DFT results

DFT-PBEsol gives RbMg$_{4}$Sb$_{3}$ (P4/mmm, tetragonal) (at a pressure of 2 GPa) a calculated energy band gap of 0.49 eV.
HISS+SOC predicts that AlAsO$_{4}$ (aluminum orthoarsenate) (P2$_{1}$, monoclinic) (lattice fixed to that of AlPO$_{4}$) has a calculated energy band gap of 7.64 eV.
DSH predicts that RbLi5O6 (Imm2) has a calculated energy band gap of 7.06 eV.
DFT (LDA) predicts that KGaSe$_{2}$ (I$\bar{4}$2d, tetragonal) has a calculated energy band gap of 1.63 eV.
CAM-B3LYP predicts that B$_{7}$N$_{5}$P$_{2}$ (I$\bar{4}$m2, tetragonal) (at a pressure of 20 GPa) (remark: doubtful: the k-mesh, or the interpolation on it, may be too coarse) has a calculated energy band gap of 6.75 eV.
r2SCAN+rVV10 gives PtNi$_{3}$O$_{6}$ (R3, rhombohedral) (+1% (0001) biaxial strain) a calculated energy band gap of 0.56 eV.
AM05+U gives LuGeS (P4/nmm, tetragonal) a calculated energy band gap of 0.00 eV.
DFT-HSE06 gives Cs3LaSc2S6 (Cm) a calculated energy band gap of 3.06 eV.
In the lab, unstrained Si (4H, P63/mmc) shows an optical gap of 1.2 eV (single crystal). DFT-PBEsol predicts that hexagonal diamond elemental silicon (P6$_{3}$/mmc, hexagonal) (-1.5% (10$\bar{1}$0) biaxial strain) has a calculated energy band gap of 0.00 eV.
DFT-HSE06 gives Y$_{2}$CrN (R$\bar{3}$m, rhombohedral) a calculated energy band gap of 0.00 eV.
DFT-HSE06 gives Mg$_{2}$TeS (Cm, monoclinic) a calculated energy band gap of 3.10 eV.
Measurements on SrHfO3 (cubic perovskite, Pm-3m) find a band gap of 6.1 eV. DFT-HSE06 gives tetragonal strontium hafnium oxide a calculated energy band gap of 5.65 eV.
Experiment gives unstrained CdGeAs2 (I-42d) a band gap of 0.53 eV. DFT-HSE06 predicts that CdGeAs$_{2}$ (cadmium germanium diarsenide) (I$\bar{4}$2d, tetragonal) (lattice fixed to that of ZnGeAs$_{2}$) has a calculated energy band gap of 1.29 eV.
HISS predicts that BaAgBi (P6$_{3}$/mmc, hexagonal) has a calculated energy band gap of 0.27 eV.
DFT-PBEsol gives SnC (tin monocarbide) (P3m1, trigonal) (+2.4% (0001) biaxial strain) a calculated energy band gap of 0.55 eV.
DFT-PBEsol predicts that LaZrBi (P4/nmm, tetragonal) has a calculated energy band gap of 0.00 eV.